Computed values

Task: estimate the r²SCAN result for the (111) surface of Sc (Fm-3m) (8.1 Å film).
Answer: workfunction 3.74 eV
In experiments on Sc (P63/mmc), the work function is 3.5 eV.

Task: estimate the HSEsol result for NbO4Ti(100) surface (#119) (5.9 Å slab) (remark: doubtful: this k-mesh is coarse for a metal).
Answer: workfunction 3.74 eV

Q: What does PBEsol give for WC-type niobium nitride(11-20) surface (14.8 Å slab)?
A: The workfunction is 4.14 eV.
Experimentally, NbN (phase not stated) has a work function of 3.92 eV.

Task: estimate the AM05 result for the (111) surface of fluorite-type CoSi2 (Fm-3m) (12.3 Å film).
Answer: workfunction 4.93 eV
Experimentally, CoSi2 (Fm-3m) has a work function of 4.77 eV (photoemission in ultrahigh vacuum).

Task: estimate the PBE result for a freestanding sheet of NbSSe (#156) (1L) (remark: doubtful).
Answer: workfunction 4.84 eV

Task: estimate the PBEsol result for AsBaBr(010) surface (#9) (4.9 Å slab) (remark: doubtful: the cells may differ in a second way, such as a distortion that only some of them made, so their differences needn't come from the stated change).
Answer: workfunction 4.28 eV

Task: estimate the revPBE result for MoPt2-type Pt2V(010) surface (7.6 Å slab).
Answer: workfunction 4.64 eV

Q: What does PBEsol give for Si4TiZr(010) surface (#38) (3.6 Å slab)?
A: The workfunction is 4.40 eV.